PET-MAD-S 1.6 (machine-learned potential) gives Au6In2Sn (C2/m) a formation energy of -0.1 eV per atom.
HSE06+D3 gives C10H8 (P21/c) a lattice constant a of 7.863 Å, a lattice constant b of 5.918 Å, a lattice constant c of 8.144 Å, a density of 1.240 g/cm³, a mean distance to the nearest neighbour of 1.120 Å and a β of the conventional cell of 115.1 °. As measured, C10H8 (P21/c) has a = 5.708, b = 9.068, c = 14.421 Å (single crystal, 173 K, single-crystal X-ray diffraction, on the paper's own axes).
MS0 gives B4AlP3As2 (Imm2) a mean electron effective mass of 0.47 electron masses.
TM predicts that ReO3 (P6/mmm) has a density of states within about 0.2 eV of the Fermi level of 0.207 states/eV per atom and a mean Fermi velocity of 7.118 10⁵ m/s.
PET-OMat-S (machine-learned potential) predicts that Sc2Y2GaN5 (R-3m) (on the lattice of Sc2In2GaN5) has a shear modulus (Hill average) of 111.8 GPa, a Young's modulus (Hill average) of 286.0 GPa, an elastic constant C11 of 376.0 GPa, an elastic constant C12 of 150.4 GPa, an elastic constant C13 of 121.7 GPa and an elastic constant C33 of 398.9 GPa.
DFT (PBEsol) gives RbInBiH (R3m) a bulk modulus of 20 GPa.
MS2 gives NbAs2 (Pa-3) (remark: doubtful: it includes the strain energy of another functional's geometry) a formation energy of 0.2 eV per atom.
DFT (PBEsol) gives Co2Pt2NiAl (C2/m) a shortest distance from Al to its first shell of neighbours of 2.539 Å and a longest distance from Al to its first shell of neighbours of 2.648 Å.
DFT (PBEsol) gives SiO2 (P6322) a mean electron effective mass of 0.57 electron masses. When SiO2 (amorphous) is measured, the electron mass is 0.5 m_e (film, tunnelling effective mass, thermally grown thin oxide, Fowler-Nordheim tunnelling).
LAK gives YPd5Al2 (I4/mmm) (at 5 GPa) a density of states within about 0.2 eV of the Fermi level of 0.252 states/eV per atom.
r2SCAN meta-GGA gives scotlandite (PbSO3) a volume of 15 Å³ per atom. When it is measured, the volume is 14.77 Å³/atom (diffraction).
r2SCAN meta-GGA predicts that Ti6MnCo (I4/mmm) (at 3 GPa) has a lattice constant a of 4.188 Å, a lattice constant c of 13.43 Å, a density of 5.656 g/cm³, a mean distance to the nearest neighbour of 2.613 Å, a shortest distance from Mn to its first shell of neighbours of 2.551 Å and a longest distance from Mn to its first shell of neighbours of 2.551 Å.
MACE-MPA-0 (machine-learned potential) predicts that trirutile ZnTa2O6 has a formation energy of -2.7 eV per atom.
DFT (PBEsol) predicts that ZrSiC2 (P3m1) has a calculated band gap of 0.3 eV.
r2SCAN+D3(BJ) predicts that Si2H4O2SSe (Pc) (at 2 GPa) (remark: doubtful) has a mean electron effective mass of 1.96 electron masses.
optPBE-vdW predicts that CsZnInCl6 (P312) (remark: doubtful) has a hole mass (harmonic mean over directions) of 3.558 m_e.
TM gives MnCo2 (Fd-3m) (on the lattice of TiCo2) a net magnetic moment of 2.3 μB per atom.
HSE06 hybrid DFT gives LaNbCo4 (F-43m) a density of states within about 0.2 eV of the Fermi level of 0.837 states/eV per atom.
DFT (PBEsol) gives Co2Ni2Cu3 (Imm2) a lowest optical phonon at the zone centre (negative if imaginary) of 78.83 cm⁻¹.
PET-OMat-S (machine-learned potential) predicts that Zr3Ga3Al2 (Pmmm) (+1.5% biaxial strain in the (100) plane) has an energy relative to the unstrained cell of 4.558 meV/atom and a mean in-plane stress, positive in tension of 2.345 GPa.
PET-OMat-S (machine-learned potential) predicts that Nb3Ag (P4/nmm) has a formation energy of 0.1 eV per atom.
r2SCAN meta-GGA gives ReSnTeS2Se (Cm) a density of states within about 0.4 eV of the Fermi level of 0.370 states/eV per atom.
PET-MAD-S 1.6 (machine-learned potential) gives TlInP2S6 (P21) a formation energy of -0.5 eV per atom.
r2SCAN meta-GGA predicts that MnP-type VS (-1.6% uniaxial strain along [100]) has a longest distance from V to its first shell of neighbours of 2.521 Å.
HSE06 hybrid DFT gives Co2NiCu2Al5 (Cm) a calculated band gap of 0.0 eV.
DFT-LDA gives SnMo3S7Te (P3m1) (+4.5% shear strain between [1-100] and [0001]) a calculated band gap of 0.0 eV.
r2SCAN meta-GGA predicts that VWCN (P3m1) (+0.8% uniaxial strain along [1-100]) has a lattice constant a of 2.965 Å, a lattice constant c of 10.26 Å, a density of 11.13 g/cm³, a mean distance to the nearest neighbour of 2.089 Å, a shortest distance from V to its first shell of neighbours of 2.017 Å and a longest distance from V to its first shell of neighbours of 2.192 Å.
r2SCAN meta-GGA predicts that Sr6AsP2At3 (C2/m) has a shortest distance from P to its first shell of neighbours of 3.035 Å and a longest distance from P to its first shell of neighbours of 3.048 Å.
SCAN predicts that SnPtSe4 (Imma) (remark: doubtful) has a mean electron effective mass of 0.43 electron masses.
rev-vdW-DF2 predicts that Ta2MoTe6 (C2/m) has a calculated band gap of 0.0 eV.
GLLB-SC gives Cd6TiO8 (Fm-3m) (at 4 GPa) (remark: doubtful: the differences between the cells may be largely numerical noise or rounding) a hole mass (harmonic mean over directions) of 0.985 m_e.
DFT (PBEsol) predicts that Hf4Ni3Co (Pmmm) has a density of states within about 0.2 eV of the Fermi level of 0.938 states/eV per atom.